compound, space group, system, functional, remark, result, expt.
KNaSbNbO6, "F-43m, no. 216", (110)-plane biaxial strain: +1.5%, GW (G0W0@PBE), -, calculated minimum direct energy gap 3.528 eV, -
Zr4InAlN2 (zirconium indium aluminum nitride), "P-6m2, no. 187", -, DFT-PBEsol, -, "near-Fermi-level density of states (DOS, window half-width ≈ 0.2 eV) 0.379 states/eV per atom", -
erniggliite (Tl2As2SnS6), -, -, PET-MAD-S 1.6 (machine-learned potential), -, bulk modulus B 30 GPa, -
H2Mg2SiO5, Imm2, +2% biaxial strain in the (001) plane, DFT-r2SCAN, -, longest Si–neighbour distance in the first coordination sphere 1.652 Å; ε⊥ (normal to the (001) plane) -1.969 %, -
SnMg, Fm-3m, -, DFT (LDA), doubtful: the cell is unstable against strain in DFT, elastic stiffness constant C11 106.1 GPa; elastic stiffness constant C12 13.68 GPa; elastic stiffness constant C44 -15.10 GPa, -
CuSnO2 (copper tin oxide), "P4mm, no. 99", (001)-plane biaxial strain: +0.5%, rev-vdW-DF2, -, cell volume per atom 16.0 Å³ per atom, -
Pt-Cu compound Pt7Cu, "Fm-3m, no. 225", -, GFN1-xTB (tight binding), -, bulk modulus B 174 GPa, -
cubic CsSnBr3, Pm-3m, +1% uniaxial strain along [110], DFT-PBE, -, directional harmonic mean hole mass ⟨1/mh*⟩⁻¹ 0.074 m₀; strain energy per atom 0.208 meV/atom; uniaxial stress σ (positive in tension) 0.164 GPa, -
InGaS2 (indium gallium sulfide), "P63mc, no. 186", -, PET-OMat-S+D3(BJ) (machine-learned potential), -, bulk modulus B 32 GPa, -
TlBiI4 (thallium bismuth iodide), "Cmmm, no. 65", -, revPBE+D3(BJ), -, electron effective mass m* 0.30 m₀, -
In5GaAs6 (indium gallium arsenide), "P31m, no. 157", -, DFT-PBEsol, -, Voigt–Reuss–Hill shear modulus 27.32 GPa; Young's modulus (Voigt–Reuss–Hill average) 70.71 GPa; elastic stiffness constant C11 96.48 GPa; elastic stiffness constant C12 42.49 GPa; elastic stiffness constant C13 30.99 GPa; elastic stiffness constant C33 113.7 GPa, -
CdZnSSe, "P-6m2, no. 187", -, PET-OMat-S (machine-learned potential), doubtful: it includes the strain energy of another functional's geometry, formation enthalpy -0.46 eV per atom, -
ZnGeN2 (zinc germanium nitride), "P-6m2, no. 187", -, DFT (LDA), without LO-TO splitting, maximum zone-center phonon frequency (no LO-TO splitting) 672 cm-1, "ZnGeN2 (Pna21): highest zone-centre phonon 785.9 cm⁻¹ (single crystal, polarized micro-Raman)"
In2GaAlP4 (indium gallium aluminum phosphide), "I-4, no. 82", (100)-plane biaxial strain: +2%, PBE0@PBE, -, calculated minimum direct energy gap 2.682 eV, -
Bi2TaPO8, "Cm, no. 8", -, DFT-r2SCAN, doubtful: it includes the strain energy of another functional's geometry, formation enthalpy -1.99 eV per atom, -
Fe-Pt-Ni compound Fe5Pt2Ni3, "P2/m, no. 10", -, DFT-PBE, doubtful: it includes the strain energy of another functional's geometry, formation enthalpy -0.09 eV per atom, -
CoCu, Pmm2, -, LAK, -, net spin moment 0.93 μB/atom, -
Ge2BiSbSe5, "Cm, no. 8", -, PET-OMat-S (machine-learned potential), -, formation enthalpy -0.24 eV per atom, -
BaSrTi2O6, P4/mmm, P4/mmm order with 33% unlike pairs, DFT-PBEsol, "doubtful: the cells may differ in a second way, such as a distortion that only some of them made, so their differences needn't come from the stated change", crystal density 5.673 g/cm3; mean nearest-neighbor separation 2.119 Å, -
CdF2, -, "sheet, +3.2% uniaxial strain along a shortest lattice vector, other dimensions held", RPBE, -, lowest optical phonon frequency at Γ (imaginary shown as negative) 212.9 cm-1, -
Pt-Cu-Al compound PtCuAl5, "Cm, no. 8", -, DFT-PBEsol, -, cell volume per atom 15.2 Å³ per atom, -
Ta3Nb2C5 (tantalum niobium carbide), "C2/m, no. 12", (001)-plane biaxial strain: -2.4%, DFT-PBE, -, "near-Fermi-level density of states (DOS, window half-width ≈ 0.2 eV) 0.324 states/eV per atom; strain energy per atom 29.62 meV/atom; half-trace of the in-plane stress tensor (compression negative) -18.15 GPa", -
ZrHfGe2 (zirconium hafnium germanide), "Immm, no. 71", -, DFT-PBE, -, crystal density 8.983 g/cm3; mean nearest-neighbor separation 2.756 Å; unit-cell edge length a 3.967 Å; cell parameter along the b axis 5.046 Å; cell length c 7.665 Å; average of the 4 shortest interatomic distances from the Hf site 2.753 Å, -
LiInO2, R-3m, -, MACE-MPA-0 (machine-learned potential), -, elastic stiffness constant C44 29.46 GPa; ν (Hill average) 0.302; polycrystalline longitudinal elastic wave velocity vl 5.171 km/s; transverse sound velocity vt of the polycrystalline aggregate 2.752 km/s; θD from the mean sound velocity 407.8 K, -
CuAu-ordered Ga2AsSb, P-4m2, -, DFT-PBE, -, elastic stiffness constant C44 41.09 GPa, -
PbSb2O6-type strontium metaantimonate, -, under uniaxial strain of -1% in the [0001] direction, HSE06@PBE, -, calculated minimum direct energy gap 4.900 eV, -
SrAl2Ge2, P-3m1, -, RPBE, -, formation enthalpy -0.41 eV per atom, -
BiSbTe3, -, "sheet, +4.5% biaxial strain in its plane", SevenNet-0 (machine-learned potential), -, lowest optical phonon frequency at Γ (imaginary shown as negative) 28.73 cm-1, -
SnTe (tin monotelluride), -, "nanosheet, +1.5% in-plane uniaxial strain perpendicular to the shortest lattice vector", HSE06@PBE, "doubtful: the k-points may have missed a band edge, or a crossing of bands", calculated E_gap 0.73 eV, -
W2CrN3, P-6m2, -, DFT-PBE, not the ground state, crystal density 12.93 g/cm3; mean nearest-neighbor separation 2.145 Å; unit-cell edge length a 2.861 Å; cell length c 8.367 Å; average of the 6 shortest interatomic distances from the Cr site 2.161 Å, -
Hf2ZrBC2, "P3m1, no. 156", under uniaxial strain of +2% in the [0001] direction, DFT (LDA), -, "near-Fermi-level density of states (DOS, window half-width ≈ 0.2 eV) 0.232 states/eV per atom", -
In3GaP4, Cm, "+1% uniaxial strain along [001], other dimensions held", DFT-r2SCAN, -, mean nearest-neighbor separation 2.470 Å; distance from indium to the closest atom in its first coordination shell 2.521 Å; longest In–neighbour distance in the first coordination sphere 2.593 Å, -